{"compound": "TlGaSSe", "space_group": "P63mc", "system": "biaxial ε∥ = +2.4%, (0001) plane", "method": "PET-MAD-S 1.6+D3(BJ) (machine-learned potential)", "lowest q = 0 optical phonon frequency ν_opt (minus sign if imaginary) [cm^-1]": 18.70}
{"compound": "karrooite (MgTi2O5)", "space_group": "Cmcm", "experiment": "formation enthalpy = -2509 kJ/mol (298 K, NIST-JANAF thermochemical tables)", "method": "r2SCAN", "E_form [eV atom⁻¹]": -3.28}
{"compound": "AuZn2AlTe4", "space_group": "I-42m", "method": "HSE06", "calculated lowest direct bandgap [eV]": 1.675}
{"compound": "Ta3Cu2Al3", "space_group": "P3m1", "method": "PET-OMat-S (machine-learned potential)", "remark": "without LO-TO splitting", "ω_max(Γ) [cm^-1]": 331}
{"compound": "As3PTe6", "space_group": "Pm", "method": "vdW-DF3-opt2", "remark": "doubtful: it includes the strain energy of another functional's geometry", "E_form [eV atom⁻¹]": 0.04}
{"compound": "rock salt zirconium(IV) carbide", "space_group": "Fm-3m", "method": "TM", "electronic density of states near the Fermi level (within about 0.4 eV) [states/eV per atom]": 0.157}
{"compound": "BeZn4S3Te2", "space_group": "R3m", "method": "PBEsol", "remark": "without LO-TO splitting", "ω_max(Γ) [cm^-1]": 503}
{"compound": "Ga4Al2P3As3", "space_group": "P-4m2", "system": "+1.5% strain applied along the [100] axis", "method": "r2SCAN", "remark": "without LO-TO splitting", "ω_max(Γ) [cm^-1]": 436}
{"compound": "Cs2PdF3Cl", "space_group": "Amm2", "method": "HISS", "remark": "doubtful", "hole effective mass (harmonic mean over directions) [m_e]": 4.817}
{"compound": "ZrTiTe4", "space_group": "P2/m", "method": "BEEF-vdW", "V/N [Å3/atom]": 30.2}
{"compound": "Pb5SSe3Te", "space_group": "I4mm", "method": "revTPSS", "effective mass of electrons [m_e]": 0.56}
{"compound": "Ca4SbTe2Cl", "space_group": "I4/mmm", "method": "AM05", "remark": "doubtful", "effective mass of electrons [m_e]": 0.35}